Computed values

Crystal & Symmetry & System & Theory & Remark & Result & experimental value \\
\hline
Sc2InBN4 & R3m & - & DFT (r2SCAN) & - & E_form -0.60 eV per atom & - \\
Cu3Au-type VIr₃ & - & - & BLYP & - & calculated band gap 0.00 eV & - \\
SrSn₂Bi & #123 & - & PET-MAD-S 1.6 (machine-learned potential) & - & E_form -0.41 eV per atom & - \\
Cu₃AlS₄ & #121 & ε_[001] = +0.75%, uniaxial & DFT (PBEsol) & - & softest optical mode frequency at q = 0 (negative if unstable) 93.66 cm^-1 & - \\
ordered CuAlTe₀.₅Se₀.₅S & #1 & - & DFT (r2SCAN) & - & harmonic mean of the directional hole effective masses 0.490 mₑ; Γ-point frequency of the computational cell's topmost phonon branch 419.9 cm^-1; excess enthalpy over a mechanical mixture of C2 Cu₂Al₂SeS₃ and C2 Cu₂Al₂Te₃Se 26.00 meV/atom & - \\
2H-copper aluminum oxide & #194 & +1.6% isotropic strain within the (10-10) plane & hybrid DFT (HSE06) & - & volume per atom 10.2 A^3/atom & unstrained CuAlO2 (P63/mmc): volume = 9.99 Å³/atom (diffraction) \\
BaPd₂Ga & #166 & - & DFT (r2SCAN) & - & ρph(300 K) in the ab plane 18.68 μΩ·cm; c-axis electron-phonon resistivity at 300 K 117.0 μΩ·cm; e-ph coupling constant 0.499; mean free path of electrons at 300 K 5.743 nm & - \\
Mg6NiPtPd4 & I4/mmm & - & AM05 & - & calculated band gap 0.00 eV & - \\
Ga₂Se₂Te & #109 & -4.5% isotropic strain within the (110) plane & DFT-LDA & - & calculated minimum direct band gap 1.416 eV & - \\
PbSn2Te2Se & C2 & - & hybrid DFT (HSE06) & doubtful: the cells may differ in a second way, such as a distortion that only some of them made, so their differences needn't come from the stated change & calculated band gap 0.47 eV & - \\
PdAuNi₂Sn₈ & #139 & - & hybrid DFT (HSE06) & - & calculated band gap 0.00 eV & - \\
ZrSHCl & R3m & - & DD-r2SCANH & - & calculated band gap 3.36 eV & - \\
MgAlB4 & P6/mmm & 1 + 1 superlattice & DFT (PBEsol) & doubtful & ρph(300 K) in the ab plane 3.317 μΩ·cm; c-axis electron-phonon resistivity at 300 K 4.841 μΩ·cm; e-ph coupling constant 0.250 & - \\
Rh2Cd3AuZn6 & I4mm & - & DFT (r2SCAN) & - & E_form -0.17 eV per atom & - \\
Cu2CdGeTe2Se2 & C2 & - & hybrid DFT (HSE06) & - & E_form -0.38 eV per atom & - \\
KHI₂ & #140 & - & hybrid DFT (HSE06) & - & calculated band gap 4.69 eV & - \\
TiRh₇ & #225 & +2% isotropic strain within the (001) plane & GFN1-xTB (tight binding) & - & ΔE vs. the undeformed cell 10.31 meV/atom; average of the two in-plane principal stresses (tension taken as positive) 5.303 GPa & - \\
ordered CdS₀.₂Se₀.₆Te₀.₂ & #160 & at a pressure of 8 GPa & hybrid DFT (HSE06) & - & calculated band gap 1.02 eV & - \\
HfNiAl5 & P4/mmm & - & DFT (PBEsol) & - & softest optical mode frequency at q = 0 (negative if unstable) 142.4 cm^-1; ρph(300 K) in the ab plane 15.11 μΩ·cm; c-axis electron-phonon resistivity at 300 K 30.88 μΩ·cm; e-ph coupling constant 0.378; mean free path of electrons at 300 K 8.202 nm & - \\
Ga₆PAs₃Sb₂ & #115 & - & DFT (PBEsol) & - & softest optical mode frequency at q = 0 (negative if unstable) 44.59 cm^-1; directionally averaged lattice thermal conductivity κL at 300 K 18.09 W/(m·K); basal-plane (⊥ c) lattice thermal conductivity at T = 300 K 20.27 W/(m·K); phonon thermal conductivity along the c-axis at 300 K 13.74 W/(m·K); average κL at 300 K (isotopically pure) 18.41 W/(m·K) & - \\
SrAu₂Ga & #166 & - & DFT (r2SCAN) & - & ρph(300 K) in the ab plane 12.98 μΩ·cm; c-axis electron-phonon resistivity at 300 K 104.1 μΩ·cm; e-ph coupling constant 0.682; mean free path of electrons at 300 K 6.738 nm & - \\
CuO & P42/mmc & - & PBEsol+DMFT & - & calculated band gap 2.37 eV & - \\
AgCuTl₂Te₄ & #82 & - & HISS+SOC & doubtful: the gap is so narrow that the bands may be crossed or inverted & calculated band gap 0.11 eV & - \\
ordered Mg₀.₅Cd₀.₅SnP₂ & #82 & - & DFT (r2SCAN) & - & ΘD (elastic) 310.0 K & - \\
Cu₃In₃SeS₅ & #157 & - & PET-OMat-S (machine-learned potential) & - & volume per atom 22.4 A^3/atom & - \\
InGaAl3N5 & R3m & - & DFT (PBEsol) & - & volume per atom 11.6 A^3/atom & - \\
ordered Cd₀.₅Mg₀.₅Se & #123 & at the lattice parameters of CdMgS₂ & DFT (PBEsol) & - & softest optical mode frequency at q = 0 (negative if unstable) 32.96 cm^-1 & - \\
K₂LiIrBr₆ & #164 & - & rSCAN & doubtful: it includes the strain energy of another functional's geometry & E_form -1.40 eV per atom & - \\
CaScCu₂Sn₂ & #164 & - & DFT (r2SCAN) & - & softest optical mode frequency at q = 0 (negative if unstable) 64.94 cm^-1 & - \\
ordered Al₀.₅Ga₁.₅NAs & #156 & - & DFT (r2SCAN) & - & E_form -0.22 eV per atom & - \\
NaLuO2 & I41/amd & - & hybrid DFT (HSE06) & - & calculated minimum direct band gap 5.731 eV & - \\
CaMg₃Bi₂N₆ & #1 & - & PET-OMat-S (machine-learned potential) & - & bulk modulus B0 93 GPa & - \\